* zinc-blende InP: DFT (PBEsol) cell parameter a 5.878 Å, ρ_calc 4.768 g cm⁻³, ⟨d_NN⟩ 2.545 Å, mean bond length at the P site for 4-fold coordination 2.545 Å; vs lab value: a = 5.869 Å (sphalerite, 298 K), density = 4.8 g/cm³ (zincblende)
* NaAuTe in P63/mmc: DFT (PBEsol) cell parameter a 4.630 Å, c 8.412 Å, ρ_calc 7.392 g cm⁻³, ⟨d_NN⟩ 2.916 Å; vs lab value: a = 4.567, c = 8.483 Å (diffraction)